## LiLuTe₂ in R3̄m
PET-OMat-S+D3(BJ) (machine-learned potential) results
V/N: 26.2 Å^3/atom

## CoNiPt₂ in Pmm2, (110) facet, 8.6-Å-thick slab
HSEsol results
remark: doubtful: it includes the strain energy of another functional's geometry
surface energy per unit area: 1.71 J/m2

## Hg₂SSe₂Zn in Cmc2₁
LDA results
remark: doubtful: it includes the strain energy of another functional's geometry
formation energy: -0.40 eV atom⁻¹

## Se₄Ti₅ in I4/m, Se-site B (B_Se), 1 out of 12
MS-B86bl results
DOS within ~0.4 eV of EF: 0.802 states/eV per atom

## YNi4Sn6 in I-42m, (001) surface, 9.3 Å film
PET-OMat-S (machine-learned potential) results
surface energy per unit area: 0.61 J/m2

## beta-CO₂Rb
SevenNet-0+D3(BJ) (machine-learned potential) results
V/N: 16.2 Å^3/atom
expt.: volume = 16.09 Å³/atom (diffraction)

## RhSbZn in F4̄3m
PBEsol results
bulk modulus B: 124 GPa

## La2Pd2Sn in P4/mbm, (100) surface, 11.7 Å film
r2SCAN results
DOS within ~0.2 eV of EF: 0.526 states/eV per atom

## RbScCr2O8 in C2/m, neutral Sc-on-Cr antisite, 36-atom cell
r2SCAN results
avg. 1NN radial relaxation around the defect (+ outward, − inward): 0.001 Å
largest host-atom relaxation distance: 1.030 Å

## HfVS4 in P-3m1, Bi substituting for Hf, 1 in 6
HSEsol results
net spin magnetization integrated over the cell: 6.611 Bohr magnetons
maximum spin magnetic moment on a single atom: 1.160 Bohr magnetons

## BiF₆Rb₃ in R3, neutral Rb monovacancy (V_Rb) (site 1 of 3), pure-element reservoirs, 30-atom supercell
PET-OMat-S (machine-learned potential) results
defect formation energy: 4.31 eV

## CoMo₂V₃ in R3̄m
r2SCAN results
ρ: 8.290 g cm⁻³
mean nearest-neighbour (NN) spacing: 2.551 Å
lattice parameter a: 4.818 Å
unit-cell parameter c: 12.07 Å
average distance from V to its 6 nearest neighbors: 2.421 Å

## AuLaS₂ in Pmma, neutral antisite Au on the La sublattice (Au_La), pure-element reservoirs, 32-atom supercell
PBEsol results
defect formation energy: 7.06 eV

## AuCa₂Ga in P4/mmm, (110) facet, 7.6-Å-thick slab
PBEsol results
work function Φ: 3.29 eV

## ordered Rb₂S₀.₅Se₀.₅ in R3̄m, neutral antisite Se on the S sublattice (Se_S), 24-atom supercell
HSE06 results
avg. 1NN radial relaxation around the defect (+ outward, − inward): 0.056 Å
largest host-atom relaxation distance: 0.059 Å

## AlFe₂Mn in I4/mmm
LDA results
theoretical HOMO-LUMO energy gap ΔEHL: 0.020 eV

## AlPdZr₂ in P4/mmm
HSE12s results
DOS within ~0.2 eV of EF: 0.602 states/eV per atom

## Ga₅Rh₂ in P1̄, neutral Ga monovacancy (V_Ga) (9-fold site), 28-atom supercell
r2SCAN+SOC results
DOS within ~0.4 eV of EF: 0.272 states/eV per atom

## CaY2Al9 in R-3m
r2SCAN results
lattice parameter a: 5.607 Å
unit-cell parameter c: 26.19 Å

## BrINbSe₂ in P1̄
rVV10 results
formation energy: -0.82 eV atom⁻¹

## Cu₂Hf₃PtZn₃ in P31m, neutral antisite Pt on the Zn sublattice (Pt_Zn), 27-atom supercell
PBEsol results
DOS within ~0.4 eV of EF: 0.690 states/eV per atom

## MgPtSn in P6̄2m
r2SCAN results
DOS within ~0.4 eV of EF: 0.344 states/eV per atom

## K2ZrF6 in C2/c, O substituting for F (5-fold site), 1 in 24
r2SCAN+D3(BJ)-ATM results
net spin magnetization integrated over the cell: 1 Bohr magnetons
maximum spin magnetic moment on a single atom: 0.849 Bohr magnetons

## NaSrVF6 in P312, neutral V interstitial, 27-atom cell
PBEsol results
theoretical largest gap near EF: 0.681 eV
theoretical HOMO-LUMO energy gap ΔEHL: 0.000 eV